DFT results

compound & symmetry & method & r2SCAN gap with the coupling [eV] & experiment \\
\hline
trigonal Cl6CsSnY & No. 149 & r²SCAN + SOC & 4.01 & - \\
orthorhombic O6Sr3Tl2 & No. 55 & r²SCAN + SOC & 1.12 & - \\
InAlF6 & R-3 & r²SCAN + SOC & 6.28 & - \\
orthorhombic O4SrTl2 & No. 62 & r²SCAN + SOC & 0.46 & - \\
monoclinic Cl8Rb2Sn3 & No. 12 & r²SCAN + SOC & 3.05 & - \\
triclinic Ag2BaGeS3Te & No. 1 & r²SCAN + SOC & 0.75 & - \\
triclinic C26H34Cl4NOPPd & No. 1 & r²SCAN + SOC & 2.72 & - \\
tetragonal AgCl4Cs2Li & No. 99 & r²SCAN + SOC & 3.29 & - \\
rhombohedral CsF6Pa & No. 148 & r²SCAN + SOC & 4.58 & - \\
tetragonal C24H20O4PRe & No. 82 & r²SCAN + SOC & 4.13 & - \\
rhombohedral F30SSr7Y6 & No. 148 & r²SCAN + SOC & 5.87 & - \\
MoO3 & Pc & r²SCAN + SOC & 1.56 & MoO3 (orthorhombic alpha-MoO3, Pnma): band gap 3.2 eV \\
CaSn5Se6 & C2/m & r²SCAN + SOC & 0.22 & - \\
RbKZrBr6 & P-31c & r²SCAN + SOC & 3.22 & - \\
Al2MoO4(SeO3)2 & Pnma & r²SCAN + SOC & 3.98 & - \\
monoclinic GaNbO12P2S & No. 9 & r²SCAN + SOC & 3.28 & - \\
monoclinic AlCl2CuI2 & No. 5 & r²SCAN + SOC & 3.12 & - \\
trigonal C6FeKLaN6 & No. 163 & r²SCAN + SOC & 3.76 & - \\
tetragonal O7RaRb2Ta2 & No. 139 & r²SCAN + SOC & 2.36 & - \\
CuAlTeS & Cc & r²SCAN + SOC & 1.80 & - \\
CsK3Au4 & R-3m & r²SCAN + SOC & 0.27 & - \\
Tl2RaO2 & R-3m & r²SCAN + SOC & 1.53 & - \\
triclinic FS2SbSr & No. 2 & r²SCAN + SOC & 1.62 & - \\
monoclinic C11H8BrN3O3 & No. 4 & r²SCAN + SOC & 2.25 & - \\